Calculated properties

CaAg2 in Imma / PBEsol / electron-phonon coupling constant λ 0.179 / electrons' mean free path at 300 K 20.68 nm
Au in Im-3m / PET-OMAD-S (machine-learned potential) / volume 17.0 Å³/atom; vs expt.: Au (Fm-3m): volume 16.96 Å³/atom (diffraction)
MgInAlTe<sub>4</sub> in I-4 / r²SCAN (remark: without LO-TO splitting) / highest zone-center phonon frequency 319 cm-1
HfZr2N3 in P-6m2 / LDA / density of states within about 0.4 eV of the Fermi level 0.257 states/eV per atom
La3Y3Zn3AlIn2 in Imm2 / TM (remark: doubtful: it includes the strain energy of another functional's geometry) / formation energy -0.38 eV/atom
RuB in I4<sub>1</sub>md / optB88-vdW / density of states within about 0.2 eV of the Fermi level 0.652 states/eV per atom / mean Fermi velocity 3.075 10⁵ m/s
CaLaGa<sub>4</sub> in Imm2 / HSE06 / density of states within about 0.2 eV of the Fermi level 0.391 states/eV per atom / shear modulus (Hill average) 36.73 GPa / Young's modulus (Hill average) 91.19 GPa / Poisson's ratio (Hill average) 0.241 / longitudinal speed of sound in a polycrystal 4.360 km/s / transverse speed of sound in a polycrystal 2.546 km/s
NaSrInF6 in P312, at 5 GPa / rMS-RPBEl / computed band gap 6.24 eV
LaRuGe<sub>2</sub> in R-3m / PBEsol (remark: doubtful) / Drude plasma energy (mean over directions) 4.380 eV / Drude plasma energy (in the basal plane) 4.909 eV / Drude plasma energy (along c) 3.059 eV
AgCu<sub>2</sub>AsSe<sub>4</sub> in I-42m / PET-MAD-S 1.6 (machine-learned potential) (remark: without LO-TO splitting) / highest zone-center phonon frequency 229 cm-1
Sc<sub>2</sub>CuAl in P4/mmm / HSE06 (remark: without LO-TO splitting) / highest zone-center phonon frequency 281 cm-1
In<sub>2</sub>SnBi<sub>2</sub> in C2/m / MS-B86bl / volume 29.0 Å³/atom
Mn<sub>3</sub>W<sub>3</sub>Si<sub>2</sub> in R32 / RPA@PBEsol (remark: doubtful: it includes the strain energy of another functional's geometry) / energy of mixing from Mn3Si and W3Si in the Pm-3n structure 16.04 meV/atom
β-ZrSi in Cmcm, (010) plane strained biaxially by +3% / MACE-MPA-0 (machine-learned potential) / lowest optical phonon at the zone centre (negative if imaginary) 114.2 cm⁻¹
RbMgBi in P4/nmm / B1WC / lowest optical phonon at the zone centre (negative if imaginary) 53.00 cm⁻¹
SrVO<sub>2</sub> in R-3m / PBEsol (remark: not the ground state) / formation energy -2.13 eV/atom